Formula & Symmetry & Functional & Result & lab value \\
\hline
Cs$_{2}$Ag$_{2}$TiS$_{4}$ & P4$_{2}$/mcm & PBE+D3 & volume 27.1 Å³ per atom & volume = 27.35 Å³/atom (153 K, diffraction) \\
scheelite-type BaWO4 & I41/a & BLYP & highest phonon at Γ with LO-TO splitting 887 cm⁻¹ & - \\
Be$_{3}$Al$_{2}$Si$_{6}$O$_{18}$ & P6/mcc & HSE & calculated least direct gap 7.32 eV & band gap = 8.9 eV (single crystal, 300 K, estimate from VUV reflection and luminescence excitation spectra) \\
BiPS$_{4}$ & Ibca & revPBE & lattice constant a 11.741 Å; lattice constant b 11.025 Å; lattice constant c 20.909 Å & a = 10.601, b = 11.112, c = 19.661 Å (diffraction, on the paper's own axes) \\